Simulation summary

CHfNTi [Pmm2] by MACE-MPA-0 (machine-learned potential) → Voigt–Reuss–Hill shear modulus 54.00 GPa, polycrystalline Young's modulus (Hill) 150.3 GPa, VRH Poisson's ratio 0.391, longitudinal sound velocity vl (polycrystalline) 5.759 km s⁻¹, polycrystalline transverse sound velocity 2.433 km s⁻¹, Debye temperature derived from elastic moduli 363.0 K; vs experimental value: CHfNTi (alloy, Fm-3m): Poisson's ratio 0.21 (sound velocity)
CSi6Sn [P-42m] by BLYP → Voigt–Reuss–Hill shear modulus 55.48 GPa, polycrystalline Young's modulus (Hill) 134.3 GPa, c11 138.3 GPa, c12 50.44 GPa, c13 46.84 GPa, c33 131.5 GPa
GeSb4Se7 [P-3m1] by optPBE-vdW → Voigt–Reuss–Hill shear modulus 20.38 GPa, polycrystalline Young's modulus (Hill) 50.22 GPa, c11 82.97 GPa, c12 21.91 GPa, c13 17.27 GPa
CaO6Zn5 [P31m] by rigid-ion Morse (force field) → Voigt–Reuss–Hill shear modulus 31.07 GPa, polycrystalline Young's modulus (Hill) 86.45 GPa, c11 183.1 GPa, c12 125.2 GPa, c13 111.6 GPa, c33 146.8 GPa